Simulation summary

Ni2P2Zr (I4/mmm), (100)-plane biaxial strain: -0.5%; GGA-PBEsol; DOS within ~0.2 eV of EF: 0.362 states/eV per atom; energy relative to the unstrained structure: 0.652 meV per atom; mean in-plane stress σ∥ (positive = tensile): -1.798 GPa
YInSc2Al2N6 (Cm); r2SCAN+SOC; formation energy from the elements: -1.4 eV/atom
LaAuO2 (R-3m); GGA-PBEsol (remark: without LO-TO splitting); ω_max(Γ): 639 1/cm
Al3Co3Li3Nb2V (Imm2); optPBE-vdW; Debye temperature from elastic constants: 560.8 K
FeMn2Sn (F-43m); PBEsol+DMFT; largest persistent d-electron local moment in the paramagnet: 3.467 μB; maximum instantaneous local moment of a d shell: 3.639 μB
La4O (Pm-3m), (110)-plane biaxial strain: -1.6%; HISS; theoretical electronic band gap: 0.0 eV
AlInN2 (P-4m2), +3% axial strain in the [100] direction; optB88-vdW; volume per atom: 13 A^3/atom
Zn3SiGe2P6 (C2); PET-MAD-S 1.6+D3(BJ) (machine-learned potential); modulus of rigidity (Hill average): 49.45 GPa; Hill Young's modulus EH: 123.1 GPa; highest zone-center phonon frequency of the computed cell: 454.9 1/cm; ΔH_mix relative to ZnGeP2 (P-4m2) and ZnSiP2 (P-4m2): -0.924 meV per atom; ν_VRH: 0.244; aggregate compressional wave velocity VP: 6.057 km s⁻¹
ZnCdAl2I8 (P1); HSE06+D3(BJ); lowest optical phonon frequency at Γ (imaginary shown as negative): 28.83 1/cm
D022 Pt3V (I4/mmm), +0.75% axial strain in the [110] direction; r²SCAN; net spin moment: 0.3 μ_B/atom; vs expt.: unstrained Pt3V (I4/mmm): saturation moment per atom = 0.025 μB (4.2 K, high-field magnetization to 150 kOe)
AgNb2 (P4/nmm); GGA-PBEsol; volume per atom: 17 A^3/atom
CaMgO2 (P4/nmm); HSE; theoretical electronic band gap: 4.4 eV